* YSc2AlN4 [Cm], +2% biaxial strain in the (001) plane: GLLB-SC theoretical VBM–CBM gap 1.7 eV
* ScBiAu2O4 [P-3m1, no. 164], -1.5% biaxial strain in the (0001) plane: WC theoretical VBM–CBM gap 1.2 eV
* NbScPb2O6 [Amm2, no. 38], +1% uniaxial strain along [100]: BLYP theoretical VBM–CBM gap 2.7 eV; vs lab value: unstrained NbScPb2O6 (alloy, Pm-3m): band gap = 3.2 eV (optical absorption edge)
* ordered Ga0.75Al0.25N [P3m1, no. 156], +1% biaxial strain in the (10-10) plane: WC theoretical VBM–CBM gap 2.2 eV; vs lab value: Ga0.75Al0.25N (alloy, amorphous): optical gap = 4.1 eV (film, from transmission cutoff near 300 nm, UV-visible transmission)
* NASICON-type Sn2RbP3O12: PBEsol+D3 theoretical VBM–CBM gap 3.5 eV
* GaSiGe2 [P1, no. 1], P1 order with 62% unlike pairs: DFT-PBE theoretical VBM–CBM gap 0.0 eV
* delta-Ga3Ni5, +2% uniaxial strain along [100]: WC theoretical VBM–CBM gap 0.0 eV
* ordered MgS0.5Se0.25Te0.25 [Cmmm, no. 65]: DFT-PBEsol theoretical VBM–CBM gap 1.0 eV
* FeAl [Pm-3m], -0.8% biaxial strain in the (001) plane: DFT (LDA) theoretical VBM–CBM gap 0.0 eV; vs lab value: unstrained FeAl (Pm-3m): band gap = 0 eV (metallic, no gap)
* Y3Si6N11 [P4bm, no. 100], +1.5% biaxial strain in the (001) plane: HSE06@PBE theoretical VBM–CBM gap 4.3 eV
* ordered Sr0.5Ca0.5ZrO3 [I-42m, no. 121], -1% uniaxial strain along [001]: DFT (LDA) theoretical VBM–CBM gap 3.7 eV
* SnPdNi2 [F-43m, no. 216], on the lattice of Ni2CuSn: revPBE theoretical VBM–CBM gap 0.0 eV
* WN2 [P-6m2, no. 187], +2% uniaxial strain along [1-100]: DFT-r2SCAN theoretical VBM–CBM gap 1.3 eV
* Ga2AlP3 [I-4m2, no. 119], +3% biaxial strain in the (001) plane, other dimensions held: GW (G0W0@PBE) theoretical VBM–CBM gap 2.1 eV
* AgNaB2H8 [P3m1, no. 156]: r2SCANh theoretical VBM–CBM gap 4.6 eV
* ordered In0.5Al0.5Sb [P-4m2, no. 115], at 2 GPa: GW (G0W0@LDA) theoretical VBM–CBM gap 1.2 eV